Calculated properties

* manganese aluminum (#123), under 10 GPa: MACE-MPA-0 (machine-learned potential) volume per atom 12 Å³/atom
* AlGaTe3 (#9), ε_biax = +2% in the (100) plane, all other strains zero: LDA ΔE vs. the undeformed cell 4.948 meV atom⁻¹, mean in-plane stress (negative in compression) 1.318 GPa
* MgLaCu2 (R-3m): r²SCAN ρλ along the c-axis 24.16 10⁻¹⁶ Ω m²
* InGaPSb (#25): PBEsol volume per atom 27 Å³/atom
* SrSc2HfO6 (#148): r²SCAN (remark: doubtful) hole effective mass (harmonic mean over directions) 1.155 mₑ
* MgMnC2O6 (#148), ε_biax = -1.5% in the (10-10) plane, all other strains zero: r²SCAN softest optical mode frequency at q = 0 (negative if unstable) 176.4 cm⁻¹
* Lu2BiPO8 (C2): PBEsol bulk modulus B0 156 GPa
* LiMgLaPd2 (I-4m2): HSE06 formation energy -0.7 eV/atom
* orthorhombic AgCNS (#58), (001) plane strained biaxially by -2%: LDA volume per atom 18 Å³/atom; vs observed: unstrained AgCNS (Pnnm): volume 20.16 Å³/atom (diffraction)
* Cu2MnSnOSe3 (Cm): r²SCAN avg. NN distance at the O site (4 neighbors) 2.060 Å
* NbPt2 (#71), +3% [100]/[001] shear strain: r²SCAN softest optical mode frequency at q = 0 (negative if unstable) 104.0 cm⁻¹
* Ag2HgSnS3Se (#8), +1% uniaxial strain parallel to [010]: PBEsol volume per atom 25 Å³/atom